- Cu3Ir2 (space group R-3m), (10-11)-oriented surface, 9.2 Å thick layer: LDA workfunction 5.07 eV
- InKTe2 (space group I4/mcm): PET-OMat-S (machine-learned potential) E_form -0.72 eV/atom
- YRuRhSn (space group F-43m): HSE06 theoretical energy band gap 0.00 eV
- Pd5ZrSc4 (space group P4/mmm), (101)-oriented surface, 9.5 Å thick layer: HSE06 (remark: doubtful: it includes the strain energy of another functional's geometry) surface energy γ 1.59 J/m2
- HfLi2Cl6 (space group R-3): vdW-DF2 theoretical minimum direct energy gap 4.306 eV
- Ga4Pd2RhBa (space group R-3m), (11-20)-oriented surface, 10.6 Å thick layer: PBEsol workfunction 3.87 eV
- Cs2LiAgBrCl3 (space group Pmm2): PBEsol bulk elastic modulus 20 GPa
- Zr6N2O (space group Pnnm), (001)-oriented surface, 19.5 Å thick layer: r2SCAN workfunction 2.96 eV
- GeBi2S4 (space group R-3m): r²SCAN+rVV10 E_form -0.41 eV/atom
- In5N2PAs2 (space group Imm2): SevenNet-0 (machine-learned potential) bulk elastic modulus 63 GPa
- MnKF3 (space group P21/m): LDA+U (remark: not the ground state) largest on-site spin moment 4.648 μB; vs observed: MnKF3 (Pnma): ordered moment 4.8 μB (for Mn, give or take 0.2, at 10 K, by neutron diffraction, on a powder)
- Hf2CuLaN4 (space group Cmcm), substitutional phosphorus impurity at the nitrogen site (next to 4 Hf), 1 in every 16 substituted: PBEsol (remark: doubtful: two programs disagree under PBEsol) substitution energy E_sub 1.87 eV
- AgKSe (space group P4/nmm), (100)-oriented surface, 8.9 Å thick layer: TM (remark: doubtful: it includes the strain energy of another functional's geometry) surface energy γ 0.45 J/m2
- MnWN2 (space group P63/mmc), Sb substituting for W, 1 in 8: AM05 D(E) averaged from about 0.4 eV below to about 0.4 eV above E_F 0.468 states/eV per atom, spin polarisation near the Fermi level -18.85 %, largest on-site spin moment 2.292 μB
- Ti5NiSb3 (space group P63/mcm): LDA D(E) averaged from about 0.4 eV below to about 0.4 eV above E_F 0.839 states/eV per atom
- ScSeCl, isolated sheet: r2SCAN conduction band minimum below the vacuum level 4.56 eV
- ZnAcAsO (space group P4/nmm), (100)-oriented surface, 6.2 Å thick layer: HSEsol conduction band minimum below the vacuum level 2.65 eV
- PbCs2Cl2At2 (space group I4/mmm), neutral chlorine vacancy, vs. pure elements, 35 atoms/cell: HSE06 (remark: doubtful: it includes the strain energy of another functional's geometry) defect formation energy 3.34 eV
- SnSc3 (space group Pm-3m), (111)-oriented surface, 10.3 Å thick layer: PBEsol surface energy γ 1.22 J/m2
- Au (space group Fm-3m), (11-20) surface, 10.3 Å film: PBEsol surface energy γ 1.26 J/m2; vs observed: Au (Fm-3m): mean surface energy 1.41 J/m² (at melting point, in vacuum, zero creep)
- PdAuAg4 (space group C2/m): EAM (force field) lowest optical-branch frequency at the BZ center (negative for an imaginary mode) 84.10 cm⁻¹
- MgCN2, (11-20) thin film, ~8 Å thick: EV93 conduction band minimum below the vacuum level 1.69 eV
- Ba3Ge4 (space group Cmmm), neutral germanium vacancy (site 1 of 4), supercell size: 28 atoms, chemical potential limit: Ba-rich: AM05 (remark: doubtful: it includes the strain energy of another functional's geometry) defect formation energy 0.17 eV
- VMnYSi2 (space group I-4m2), (100)-oriented surface, 7.6 Å thick layer: PBEsol (remark: doubtful) net magnetization 0.09 μB per atom